We ran LDA on SrRuO3 [Cmcm] (at 20 GPa) (remark: doubtful: the k-mesh, or the interpolation on it, may be too coarse) and found that its density of states at the Fermi level is 0.375 states/eV per atom. In experiments on Si (Fd-3m), the volume is 20.02 Å³/atom (diffraction). We ran GFN1-xTB (tight binding) on silicon-II and found that its volume is 16.8 Å³ per atom. When ThGeSe [I4/mmm] (ε_[100] = +1.2%, uniaxial) is calculated with r2SCAN (remark: doubtful), the density of states within about 0.2 eV of the Fermi level is 0.143 states/eV per atom. When SnPbGe$_{2}$ [P$\bar{4}$m2] is calculated with PBE, the volume is 31.7 Å³ per atom. We ran PBE on Cd2ZnSeTe2 [P3m1] and found that its elastic constant C13 is 27.86 GPa, its elastic constant C33 is 71.01 GPa, its elastic constant C44 is 11.60 GPa, its Poisson's ratio (Hill average) is 0.344, its longitudinal speed of sound in a polycrystal is 3.364 km/s and its transverse speed of sound in a polycrystal is 1.641 km/s. When WRu$_{3}$O$_{8}$ [P2/m] (biaxially strained by +3% in the (001) plane) is calculated with r2SCAN, the longest distance from O to its first shell of neighbours is 2.085 Å and the strain normal to the (001) plane is -4.492 %. When WSeTe [P$\bar{3}$m1] is calculated with HSE06@PBE, the theoretical band gap is 0.96 eV. We ran PBEsol on Ta$_{2}$W$_{3}$N$_{5}$ [Cm] (biaxially strained by -1.5% in the (010) plane) and found that its density of states within about 0.2 eV of the Fermi level is 0.414 states/eV per atom, its energy relative to the unstrained cell is 12.46 meV/atom and its mean in-plane stress, positive in tension is -12.86 GPa. We ran r²SCAN+rVV10 on ordered W$_{0.25}$Mo$_{0.75}$O$_{3}$ [Pm] (biaxially strained by -1.2% in the (001) plane) and found that its lowest optical phonon at the zone centre (negative if imaginary) is 44.14 cm⁻¹. We ran PBE on PtTe2 [P-3m1] (-1.5% biaxial strain in the (10-10) plane) and found that its lowest optical phonon at the zone centre (negative if imaginary) is 97.75 cm⁻¹. We ran PBEsol on ordered Ge$_{0.5}$Si$_{0.5}$O$_{2}$ [P2$_{1}$/c] (ε_[100] = +0.5%, uniaxial) and found that its theoretical smallest direct gap is 2.728 eV. When Pb2AlNbO6 [P4/mmm] (+2% biaxial strain in the (001) plane) is calculated with LDA, the theoretical band gap is 0.80 eV. When RuNiCu [P3m1] is calculated with PBEsol, the energy of formation is 0.17 eV per atom. We ran WC on magnesium germanium nitride [R$\bar{3}$m] and found that its bulk modulus is 183 GPa. We ran PBE on ordered Zr$_{0.5}$Ti$_{0.5}$WSi$_{2}$ [Pm] (biaxially strained by +1.5% in the (001) plane) and found that its lattice constant a is 4.999 Å, its lattice constant b is 4.042 Å, its lattice constant c is 6.118 Å, its density is 8.318 g/cm³, its mean distance to the nearest neighbour is 2.563 Å and its shortest distance from W to its first shell of neighbours is 2.592 Å. When ThZr$_{2}$O$_{6}$ [C2/m] is calculated with MACE-MPA-0 (machine-learned potential), the bulk modulus is 129 GPa. When unstrained SiO2 (C2221) is measured, the volume is 15.08 Å³/atom (diffraction). When orthorhombic tridymite (silica) [C222$_{1}$] (ε_[100] = -2.4%, uniaxial) is calculated with PBE, the volume is 15.2 Å³ per atom. We ran PBEsol on BiSbS$_{3}$ [C2] (biaxially strained by +2% in the (001) plane) and found that its volume is 25.2 Å³ per atom. We ran PET-OMat-S (machine-learned potential) on copper cobalt tin sulfide [Fmm2] and found that its energy of formation is -0.33 eV per atom. We ran LDA on SnSi$_{6}$C$_{7}$ [R3m] (ε_[11$\bar{2}$0] = +3%, uniaxial) and found that its theoretical band gap is 0.35 eV. We ran PBEsol on Ni$_{3}$Cu$_{4}$ [C2/m] (ε_[010] = +0.5%, uniaxial) and found that its theoretical band gap is 0.00 eV. We ran mBJ on YIn$_{4}$N$_{5}$ [I4/m] (biaxially strained by -0.75% in the (001) plane) and found that its mean electron mass is 0.18 electron masses. We ran r2SCAN on Al$_{3}$AsSb$_{2}$ [Imm2] and found that its theoretical band gap is 1.33 eV. We ran rigid-ion Morse (force field) on rhombohedral BaTiO3 [R3m] (-1% biaxial strain in the (0001) plane) (remark: doubtful) and found that its energy relative to the unstrained cell is 3.124 meV/atom and its mean in-plane stress, positive in tension is -3.967 GPa.